α-germanium / LAK / average volume per atom: 24 Å^3/atom; vs measured: volume = 22.64 Å³/atom (298 K, diffraction)
BiSbTe$_3$, In substitutional on Bi in a sheet, 1 in every 4 substituted / r2SCAN (remark: doubtful) / IP: 5.3 eV
TaNbO5 (space group Pmn21), (100) surface, 9.6 Å film / PBE / surface energy γ: 0.7 J/m2
Zn2SSe (space group P3m1), As substituting for S, under +1% of biaxial strain in the (0001) plane, 1 in 9 / r2SCAN (remark: doubtful) / net μ$_{spin}$ per cell: 0.250 Bohr magnetons / maximum local spin moment: 0.048 Bohr magnetons
Cd2SSe (space group R3m), (11-20) surface, 8.4 Å film / HSE06@PBE / IP: 6.4 eV
InGaPAs (space group R3m), neutral Ga self-interstitial, (0001) biaxial strain ε = +1.5% (indexed on the ordered crystal's axes), 28 atoms per cell, elemental reference states / PBEsol (remark: doubtful: it includes the strain energy of another functional's geometry) / defect formation enthalpy ΔH$_f$: 2.3 eV
Ga$_5$InAs$_6$ (space group P3m1), neutral In-on-Ga antisite (site 3 of 5), cell size N$_{atoms}$ = 36 / PBEsol / calculated E$_{gap}$ (HOMO-LUMO): 0.018 eV
LaFe4P12 (space group Im-3), neutral P-on-Fe antisite, 34-atom cell / r2SCAN (remark: doubtful: the average over energy may be far from the value at the Fermi level itself, and can even change the other way) / DOS near E$_F$ (about ±0.4 eV): 0.132 states/eV per atom
ordered Ba$_{0.5}$Ca$_{0.5}$F$_2$ (space group R$\bar{3}$m), (11$\bar{2}$0) facet, 6.3 Å thin film / HSE06@PBE / IP: 8.0 eV
CdZnSeTe (space group P3m1), (11$\bar{2}$0) facet, 6.5 Å thin film / PBE / calculated lowest direct bandgap: 1.765 eV
vanadium aluminum carbide MAX phase, Cl substitutional on C, dopant: Cl, 25% / PBEsol / DOS near E$_F$ (about ±0.4 eV): 0.661 states/eV per atom
epsilon-dititanium nitride, neutral interstitial O, Ti-rich limit, 24-atom supercell / LDA (remark: doubtful: it includes the strain energy of another functional's geometry) / defect formation enthalpy ΔH$_f$: -4.3 eV